Experimentally, Se (P3221) has a band gap of 1.8 eV (hexagonal selenium, quoted experimental value). When trigonal elemental selenium [P3_221] is calculated with HSE06@PBE, the calculated band-gap energy is 1.52 eV.
When SnO2 (rutile, P42/mnm) is measured, the band gap is 3.8 eV (powder, UV-vis-NIR diffuse reflectance). When SnO2 (tin(IV) oxide) [P3_121] is calculated with HSEsol, the calculated band-gap energy is 3.28 eV.
We ran LDA on ordered BaHg0.5Zn0.5O2 [P4/mmm] and found that its calculated band-gap energy is 0.00 eV.
We ran PBE on Sn3SiGe2 [Imm2] (-1% biaxial strain in the (001) plane) and found that its calculated band-gap energy is 0.00 eV.